Calculated properties

ordered Zn₀.₂₅Cd₀.₇₅S in P4̄3m by GGA-PBE => volume 24.3 Å3/atom
L12-ordered AgAu₃, +0.5% (001) biaxial strain by GGA-PBEsol => density of states N(E) averaged over approximately E_F ± 0.2 eV 0.262 states/eV per atom, avg. Fermi velocity v_F 9.997 10⁵ m/s, energy difference ΔE with respect to the unstrained lattice 0.352 meV per atom, mean biaxial stress (tension positive) 0.603 GPa
GeC in R3̄m by GFN1-xTB (tight binding) => B_0 146 GPa
ZnSiN₂ in P3m1, +2% (112̄0) biaxial strain by GGA-PBE => lowest zone-centre optic mode frequency (negative when imaginary) 163.8 1/cm
LaYNb2O8 in C2 by r²SCAN (remark: doubtful: it includes the strain energy of another functional's geometry) => formation energy -3.42 eV per atom
C15 NaPt₂ by r²SCAN => Voigt–Reuss–Hill shear modulus 75.93 GPa, modulus of elasticity (Hill average) 192.7 GPa, elastic constant C11 214.2 GPa, elastic constant C12 100.9 GPa, elastic constant C44 92.40 GPa, Poisson's ratio (Hill) 0.269
Ag by WC (remark: doubtful) => density of states N(E) averaged over approximately E_F ± 0.2 eV 0.259 states/eV per atom
HfPd₄AuZn₂ in R3̄m by DFT-LDA (remark: doubtful: it includes the strain energy of another functional's geometry) => formation energy -0.54 eV per atom
BaSr2Ti3O9 in P-3m1 by MACE-MPA-0 (machine-learned potential) => elastic constant C44 101.4 GPa, Poisson's ratio (Hill) 0.245, polycrystalline P-wave velocity 7.725 km s⁻¹, transverse acoustic velocity v_T in polycrystalline form 4.487 km s⁻¹, Debye temperature Θ_D from the average sound velocity 637.9 K
PbBr₂, two-dimensional crystal by GGA-PBEsol => calculated smallest valence-to-conduction band gap at the same k-point 3.072 eV
ordered Zn₀.₅Cd₀.₅O in P4/mmm, +2.4% (100) biaxial strain by SCAN => density of states N(E) averaged over approximately E_F ± 0.2 eV 0.069 states/eV per atom, energy difference ΔE with respect to the unstrained lattice 9.728 meV per atom, mean biaxial stress (tension positive) 5.711 GPa
Ge₂Ga₂O₅ in P3̄m1 by rev-vdW-DF2 => calculated electronic band gap 0.71 eV
In₈Te₂Se₃S₃ in P3m1 by PET-MAD-S 1.6+D3(BJ) (machine-learned potential) => lowest zone-centre optic mode frequency (negative when imaginary) 11.38 1/cm
ordered CeTe₀.₅S₀.₅ in P4/mmm, -0.5% (100) biaxial strain by PET-OMat-S (machine-learned potential) => volume 28.2 Å3/atom
Ga₄P₂AsSb in R3m, constrained to the In₄P₂AsSb lattice by GFN1-xTB (tight binding) (remark: without LO-TO splitting) => maximum zone-center phonon frequency (no LO-TO splitting) 253 1/cm
ordered SnS₀.₅Se₁.₅ in P3̄m1, [11̄00] axis strained by +2%, remaining dimensions unchanged by PBE+D3(BJ) => CBM effective mass 0.30 m0
GaSe in I4/mcm, -2.4% [110] uniaxial strain by GGA-PBEsol => volume 21.9 Å3/atom [experiment: unstrained GaSe (P63/mmc): volume = 24.13 Å³/atom (diffraction)]
LiAg₂Sn in Pm3̄m by DFT-LDA (remark: doubtful: it includes the strain energy of another functional's geometry) => total energy with respect to the Fm3̄m-ordered phase 67.88 meV per atom
TiCo in Pm3̄m, (001) biaxial strain, ε_∥ = -4.5%, ε_⊥ = 0 by GGA-PBEsol (remark: not the ground state; doubtful) => net magnetic moment μ 0.15 μB per atom
Ga₄TeSeS₂ in P3m1 by HSE06@PBE => calculated smallest valence-to-conduction band gap at the same k-point 1.046 eV
NaAg₃I₄ in P4̄3m by PET-MAD-S 1.6 (machine-learned potential) (remark: without LO-TO splitting) => maximum zone-center phonon frequency (no LO-TO splitting) 160 1/cm
Al3P3N8 in R-3m by optB88-vdW => CBM effective mass 0.29 m0
Na₅AgTe₃ in P6̄2m by GGA-PBEsol => formation energy -0.63 eV per atom
Cu₂FCl in P4/mmm, at 4 gigapascals by r²SCAN => calculated electronic band gap 0.20 eV